{"formula": "Bi2Te2Se", "sg": "P21/m", "case": "(010) surface plane, 8.7-Å-thick slab", "xc": "DFT-r2SCAN", "computed smallest direct gap [eV]": 0.915, "measured": "bulk Bi2Te2Se (kawazulite, rhombohedral tetradymite-type, R-3m): band gap 0.3 eV (single crystal, 295 K, infrared reflectance with Kramers-Kronig analysis)"}
{"formula": "Sr4Zn2AlSi5", "sg": "P-6m2", "case": "gallium incorporated on the zinc sublattice, 1 of 6 replaced", "xc": "DFT-PBEsol", "remark": "doubtful: the cells may differ in a second way, such as a distortion that only some of them made, so their differences needn't come from the stated change", "substitution energy [eV]": -0.41}
{"formula": "W3Cr2", "sg": "P4/mmm", "xc": "PET-OMat-S (machine-learned potential)", "Hill shear modulus [GPa]": 122.4, "VRH Young's modulus [GPa]": 319.3, "elastic stiffness constant C11 [GPa]": 465.7, "elastic stiffness constant C12 [GPa]": 169.1, "elastic stiffness constant C13 [GPa]": 176.2, "elastic stiffness constant C33 [GPa]": 469.4}
{"formula": "Nb14ZnSn", "sg": "P4/mmm", "case": "neutral niobium vacancy (site 5 of 5), 32-atom supercell, elemental reference states", "xc": "r²SCAN+D3(BJ)-ATM", "E_f [eV]": 2.55}
{"formula": "famatinite (Cu3SbS4)", "case": "zinc incorporated on the copper sublattice (site 2 of 2), 1 of 12 replaced", "xc": "DFT-PBEsol", "average DOS within approximately ±0.4 eV of the Fermi level [states/eV per atom]": 0.344}
{"formula": "orthorhombic ZnSiN2", "sg": "Pna21", "case": "iron incorporated on the silicon sublattice, Fe doping level: 25%", "xc": "DFT-r2SCAN", "net μ_spin per cell [μB]": 4, "maximum site-projected spin moment [μB]": 3.263}
{"formula": "LaPtNi4", "sg": "Cmmm", "xc": "DFT-r2SCAN", "average DOS within approximately ±0.4 eV of the Fermi level [states/eV per atom]": 0.842, "spin polarisation of the electronic states near the Fermi level [%]": -51.64, "Hill shear modulus [GPa]": 68.77, "VRH Young's modulus [GPa]": 180.1, "maximum site-projected spin moment [μB]": 0.541, "Voigt-Reuss-Hill Poisson ratio ν_VRH": 0.309}
{"formula": "SrNiSi", "sg": "P4/nmm", "xc": "DFT-r2SCAN", "average DOS within approximately ±0.4 eV of the Fermi level [states/eV per atom]": 0.626}
{"formula": "Mn4Al3", "sg": "I4/mmm", "case": "(101) surface plane, 8.4-Å-thick slab", "xc": "DFT-PBEsol", "net spin moment [μ_B/atom]": 0.54}
{"formula": "TiGe2", "sg": "Pnma", "xc": "PET-OMAD-S (machine-learned potential)", "volume per atom [Å³/atom]": 16.0, "measured": "TiGe2 (Fddd): volume 15.97 Å³/atom (diffraction)"}
{"formula": "CaCuO2", "sg": "P4/mmm", "case": "Nb substituting for Cu, 1 in 8", "xc": "DFT-HSE06", "substitution energy [eV]": -3.90}
{"formula": "SnSiGe2", "sg": "P-3m1", "case": "(10-10) surface, 7.1 Å film, hydrogen-capped", "xc": "SOGGA", "computed Eg [eV]": 0.61}